Computed values

PET-MAD-S 1.6 (machine-learned potential) run on yttrium silver gallium hydride YAg2GaH8 (I-4, no. 82) finished: ΔEf = 0.0 eV/atom
PW91 run on intermetallic LaPt5 (P6/mmm, no. 191), -3% biaxial strain in the (0001) plane (remark: doubtful) finished: average DOS within approximately ±0.2 eV of the Fermi level = 0.612 states/eV per atom
GGA-PBE run on ordered Ba0.5Sr0.5HfO3 (P4/mmm, no. 123) finished: electron effective mass m* = 0.45 m0
GGA-PBE run on hafnium chromium tantalum nitride HfCr2Ta3N6 (Pmm2, no. 25) finished: net magnetic moment μ = 0.4 μB/atom
GGA-PBE run on TiReS2Se2, freestanding sheet finished: average DOS within approximately ±0.2 eV of the Fermi level = 0.319 states/eV per atom
r²SCAN run on barium yttrium iron oxide Ba2YFe3O8 (P4/mmm, no. 123) finished: maximum atom-resolved spin moment = 3.930 μ_B; vs experimental value: ordered moment = 3.49 μB (for Fe, 295 K, neutron powder diffraction)
SevenNet-l3i5 (machine-learned potential) run on Pt3PdGeSi3 (Pm, no. 6), -2% uniaxial strain along [100] finished: cell volume per atom = 16 Å³ per atom
GGA-PBE run on vanadium iron boride V7Fe3B8 (P6/mmm, no. 191) finished: unit cell dimension a = 7.891 Å, length of lattice vector c = 3.057 Å
SCAN run on TaWN2 (P3m1) finished: cell volume per atom = 12 Å³ per atom
GGA-PBEsol run on intermetallic AuGa2 (Fm-3m, no. 225) finished: cell volume per atom = 19 Å³ per atom; vs experimental value: volume = 18.57 Å³/atom (diffraction)
GFN1-xTB (tight binding) run on ordered AlP0.5As0.5 (R3m, no. 160), +0.5% biaxial strain in the (0001) plane finished: strain energy Es = 0.485 meV per atom, average in-plane stress (tensile positive) = 0.717 GPa
GGA-PBE run on ordered Sn0.4Ge0.3Si0.3 (Imm2, no. 44), -1.5% uniaxial strain along [001] finished: longest Si bond length in the first coordination shell = 2.619 Å, strain averaged over the two transverse directions = 0.455 %
r²SCAN run on TiSiO4 (P-3m1, no. 164), on the lattice of HfSiO4 finished: mean nearest-neighbour distance = 1.740 Å, mean bond length between the Ti site and its 4 nearest neighbours = 1.849 Å
r²SCAN run on Ba2SrSO6 (Fm-3m, no. 225) (remark: doubtful) finished: reciprocal of the direction-averaged inverse hole effective mass = 2.207 m0
PET-MAD-S 1.6 (machine-learned potential) run on CuPt-ordered In0.5Ga0.5Sb, -0.8% biaxial strain in the (0001) plane finished: lowest optical phonon frequency at Γ (imaginary shown as negative) = 40.32 cm⁻¹
GGA-PBE run on intermetallic CuAl (P3m1, no. 156), on the lattice of AgAl finished: average DOS within approximately ±0.2 eV of the Fermi level = 0.368 states/eV per atom